{"compound": "ordered Ba0.5Sr0.5Pb2Te3", "space_group": "No. 12", "system": "-1.2% strain applied along the [010] axis", "method": "r2SCAN", "energy relative to the unstrained cell [meV/atom]": 0.713, "uniaxial stress, positive in tension [GPa]": -0.511}
{"compound": "ordered Mg0.25Zn0.75Se0.25Te0.5S0.25", "space_group": "No. 6", "method": "r²SCAN+rVV10", "energy of formation [eV/atom]": -0.77}
{"compound": "Cs4TlBr5", "space_group": "No. 79", "system": "ε_biax = +0.5% in the (001) plane", "method": "r2SCAN", "energy relative to the unstrained cell [meV/atom]": 0.231, "mean in-plane stress, positive in tension [GPa]": 0.158}
{"compound": "ordered CuIn0.5Al0.5S2", "space_group": "No. 121", "method": "PET-OMAD-S (machine-learned potential)", "remark": "without LO-TO splitting", "top optical phonon [cm-1]": 444}
{"compound": "BaInCu2", "space_group": "No. 160", "method": "SevenNet-l3i5 (machine-learned potential)", "remark": "without LO-TO splitting", "top optical phonon [cm-1]": 165}
{"compound": "Zn3Si", "space_group": "No. 194", "system": "lattice fixed to that of Cu3Si", "method": "HSE06", "calculated band gap [eV]": 0.00}
{"compound": "Ru3Zn", "space_group": "No. 123", "method": "r2SCAN", "density of states within about 0.2 eV of the Fermi level [states/eV per atom]": 1.101, "mean Fermi velocity [10⁵ m/s]": 3.951}
{"compound": "orthorhombic barium metasilicate", "method": "PBEsol", "static permittivity": 12.5, "experiment": "static permittivity 11.1 (polycrystal, 92.4% dense, Hakki-Coleman resonator)"}
{"compound": "Cr5Pb", "space_group": "No. 65", "method": "r2SCAN", "remark": "doubtful: it relaxed to a cell whose proportions differ from the given one's by over 8%", "longitudinal speed of sound in a polycrystal [km/s]": 4.212, "transverse speed of sound in a polycrystal [km/s]": 2.477, "elastic Debye temperature [K]": 322.3}
{"compound": "CuAl3", "space_group": "Pm-3m", "method": "AM05", "density of states within about 0.2 eV of the Fermi level [states/eV per atom]": 0.361, "mean Fermi velocity [10⁵ m/s]": 11.99}
{"compound": "ordered Rb0.25K0.5Na0.25Br", "space_group": "No. 10", "system": "biaxially strained by +3% in the (001) plane, cell otherwise fixed", "method": "r²SCAN+D3(BJ)-ATM", "calculated smallest direct gap [eV]": 4.691}
{"compound": "NaCdIrH6", "space_group": "No. 216", "system": "lattice fixed to that of NaMgIrH6", "method": "PBEsol", "remark": "without LO-TO splitting", "top optical phonon [cm-1]": 2103}
{"compound": "MgPd2Al", "space_group": "No. 225", "method": "r2SCAN", "electron-phonon coupling constant λ": 0.320, "electrons' mean free path at 300 K [nm]": 18.14}
{"compound": "ScAgZn2", "space_group": "No. 216", "method": "MS-B86bl", "energy of formation [eV/atom]": -0.29}
{"compound": "BiAsS3", "space_group": "No. 31", "method": "HSE06+D3(BJ)", "calculated band gap [eV]": 1.72}
{"compound": "ordered CGe0.4Si0.6", "space_group": "No. 160", "method": "LAK", "calculated band gap [eV]": 0.00}